First-principles data

At the vdW-DF-cx level, Ga4AlAs5 [No. 44] shows a calculated largest gap near EF of 0.743 eV and a calculated gap between the highest occupied and lowest unoccupied levels of 0.743 eV. Experimentally, Al0.2Ga0.8As (alloy, F-43m) has a band gap of 1.76 eV (film, low temperature, -400 mV bias, photocurrent onset). According to vdW-DF-cx, In4Se3S [No. 156] has a calculated largest gap near EF of 0.374 eV and a calculated gap between the highest occupied and lowest unoccupied levels of 0.374 eV. According to DFT-LDA, a substitutional P impurity at the Te site in MgZn3S3Te [No. 156] (1 out of 4) (remark: doubtful: the moment doesn't fit the electron count, so bands are partly filled on this k-mesh) has a calculated largest gap near EF of 0.639 eV and a calculated gap between the highest occupied and lowest unoccupied levels of 0.000 eV. According to DFT (PBEsol), a neutral Ta-on-Ga antisite in Cd2GaTaP4 [Pmm2] (32-atom cell) has a calculated largest gap near EF of 0.341 eV and a calculated gap between the highest occupied and lowest unoccupied levels of 0.000 eV. At the r2SCAN meta-GGA level, a substitutional Li impurity at the Mg site in MgO (1 out of 16) shows a calculated largest gap near EF of 5.918 eV and a calculated gap between the highest occupied and lowest unoccupied levels of 0.000 eV. Experimentally, undoped MgO (Fm-3m) has a band gap of 7.7 eV (approximate). At the DFT (PBEsol) level, a substitutional Bi impurity at the Mo site in a sheet of WMoS4 (16.7% Bi-doped) shows a calculated largest gap near EF of 0.514 eV and a calculated gap between the highest occupied and lowest unoccupied levels of 0.000 eV. At the rVV10 level, a substitutional In impurity at the Ge site (next to 3 S) in SnGeSSe [No. 6] (1 out of 8) shows a calculated largest gap near EF of 0.577 eV and a calculated gap between the highest occupied and lowest unoccupied levels of 0.000 eV. At the PBE0@PBE level, CdB2ZrO6 [No. 148] shows a calculated largest gap near EF of 6.231 eV and a calculated gap between the highest occupied and lowest unoccupied levels of 6.231 eV. At the PBE0@PBE level, hexagonal MoTe2 (biaxially strained by +2% in the (0001) plane) shows a calculated largest gap near EF of 1.655 eV and a calculated gap between the highest occupied and lowest unoccupied levels of 1.655 eV. Experimentally, unstrained MoTe2 (2H hexagonal, P63/mmc) has a band gap of 0.83 eV. According to r2SCAN meta-GGA, B3 AlP has a calculated largest gap near EF of 1.922 eV and a calculated gap between the highest occupied and lowest unoccupied levels of 1.922 eV. When it is measured, the band gap is 2.45 eV (300 K, indirect absorption edge). According to DFT-LDA, zinc-blende BeSe has a calculated largest gap near EF of 2.455 eV and a calculated gap between the highest occupied and lowest unoccupied levels of 2.455 eV. When it is measured, the band gap is 4.3 eV (adamantine, 300 K). At the DFT (PBE) level, a neutral interstitial Cu atom in Ga5AlP6 [No. 1] (cell size N_atoms = 24) shows a calculated largest gap near EF of 0.663 eV and a calculated gap between the highest occupied and lowest unoccupied levels of 0.000 eV. According to DFT (PBEsol), neutral antisite Nb on the Ta sublattice in Li2TaNbO6 [No. 146] (cell size N_atoms = 40) has a calculated largest gap near EF of 4.012 eV and a calculated gap between the highest occupied and lowest unoccupied levels of 4.012 eV. According to HSE06 hybrid DFT, zinc-blende ScN [No. 216] has a calculated largest gap near EF of 3.636 eV and a calculated gap between the highest occupied and lowest unoccupied levels of 3.636 eV. In experiments on ScN (rock salt, Fm-3m), the band gap is 1.2 eV (ARPES). At the DFT (PBE) level, Ge3Si3N8 [No. 174] shows a calculated largest gap near EF of 3.291 eV and a calculated gap between the highest occupied and lowest unoccupied levels of 3.291 eV. At the HSE06@PBE level, a substitutional O impurity at the N site (site 2 of 3) in B4N3P [No. 8] (1 out of 12) shows a calculated largest gap near EF of 1.146 eV, a calculated gap between the highest occupied and lowest unoccupied levels of 1.146 eV, a total magnetic moment per cell of 1 μ_B and a highest spin moment of any atom of 0.136 μ_B. According to HSE06 hybrid DFT, HfO2 [P42/nmc] (under +0.75% of biaxial strain in the (001) plane) has a calculated largest gap near EF of 6.200 eV and a calculated gap between the highest occupied and lowest unoccupied levels of 6.200 eV. When unstrained HfO2 (monoclinic, P21/c) is measured, the band gap is 5.31 eV (powder, 300 K, diffuse reflectance). At the PBE0@PBE level, a neutral Al monovacancy (site 1 of 2) in defect chalcopyrite ZnAl2Se4 (cell size N_atoms = 35) shows a calculated largest gap near EF of 2.168 eV, a calculated gap between the highest occupied and lowest unoccupied levels of 1.174 eV, a total magnetic moment per cell of 3 μ_B and a highest spin moment of any atom of 0.238 μ_B. As measured, ZnAl2Se4 (I-4) has a band gap of 3.52 eV (at 13 K, by optical spectroscopy, on a single crystal). According to DFT (PBEsol), Mg2CdZn2O5 [No. 160] has a calculated largest gap near EF of 0.594 eV and a calculated gap between the highest occupied and lowest unoccupied levels of 0.594 eV. According to HSEsol, SrCu2O2 [No. 141] has a calculated largest gap near EF of 3.173 eV and a calculated gap between the highest occupied and lowest unoccupied levels of 3.173 eV. In experiments on it, the band gap is 3.2 eV (p-type). At the DFT (PBEsol) level, Zn2SeTe [P-4m2] shows a calculated largest gap near EF of 0.912 eV and a calculated gap between the highest occupied and lowest unoccupied levels of 0.912 eV. In experiments on ZnSe0.5Te0.5 (alloy, F-43m), the band gap is 2.3 eV. At the DFT (PBEsol) level, a neutral Se monovacancy (site 4 of 7) in BaGa4Se7 [No. 7] (cell size N_atoms = 24) shows a calculated largest gap near EF of 0.561 eV and a calculated gap between the highest occupied and lowest unoccupied levels of 0.561 eV. In the lab, undoped BaGa4Se7 (Pc) shows a band gap of 2.64 eV. According to HSE06@PBE, a neutral Se-on-Te antisite (site 1 of 3) in Ge2SeTe [Cm] (36-atom cell) (remark: doubtful: the step to a band edge, which was taken from another method's bands, may not hold here) has a calculated largest gap near EF of 0.736 eV and a calculated gap between the highest occupied and lowest unoccupied levels of 0.736 eV. At the PBE0@PBE level, ZnTe shows a calculated largest gap near EF of 2.747 eV and a calculated gap between the highest occupied and lowest unoccupied levels of 2.747 eV. As measured, it has a band gap of 2.28 eV (cubic, 300 K, direct). At the HSE06@PBE level, AlN shows a calculated largest gap near EF of 5.621 eV and a calculated gap between the highest occupied and lowest unoccupied levels of 5.621 eV. Experiment gives it a band gap of 6.2 eV (2H, 300 K). According to PBE0@PBE, a neutral Se monovacancy in Cd4SSeTe2 [No. 160] (cell size N_atoms = 32) has a calculated largest gap near EF of 1.632 eV and a calculated gap between the highest occupied and lowest unoccupied levels of 1.632 eV. According to PBEsol0, Mg7S6Se [No. 44] has a calculated largest gap near EF of 4.529 eV and a calculated gap between the highest occupied and lowest unoccupied levels of 4.529 eV. According to PBE+D3(BJ), a substitutional B impurity at the Be site (site 1 of 2) in Be3ZnO4 [No. 121] (biaxial ε∥ = +0.5% on (001), doping level 1/15) has a calculated largest gap near EF of 4.351 eV and a calculated gap between the highest occupied and lowest unoccupied levels of 0.000 eV. At the HSE06 hybrid DFT level, a substitutional Zn impurity at the Al site in AlBN2 [No. 156] (1 out of 9) shows a calculated largest gap near EF of 4.586 eV, a calculated gap between the highest occupied and lowest unoccupied levels of 0.000 eV, a total magnetic moment per cell of 1 μ_B and a highest spin moment of any atom of 0.158 μ_B. According to HSE06@PBE, Mg2CdZnTe4 [Pm] has a calculated largest gap near EF of 2.099 eV and a calculated gap between the highest occupied and lowest unoccupied levels of 2.099 eV. According to DFT (PBEsol), HfTiO4 [Cm] has a calculated largest gap near EF of 2.997 eV and a calculated gap between the highest occupied and lowest unoccupied levels of 2.997 eV. Experiment gives HfTiO4 (orthorhombic, Pbcn) an optical gap of 3.42 eV (film, annealed, indirect allowed transition, XPS Hf:Ti 0.38:0.62, optical absorption). According to r2SCAN meta-GGA, a neutral O monovacancy (next to 1 Mg and 1 Nb) in 1:2 ordered perovskite Ba3MgNb2O9 (cell size N_atoms = 30) (remark: doubtful: the moment doesn't fit the electron count, so bands are partly filled on this k-mesh) has a calculated largest gap near EF of 1.893 eV and a calculated gap between the highest occupied and lowest unoccupied levels of 0.000 eV.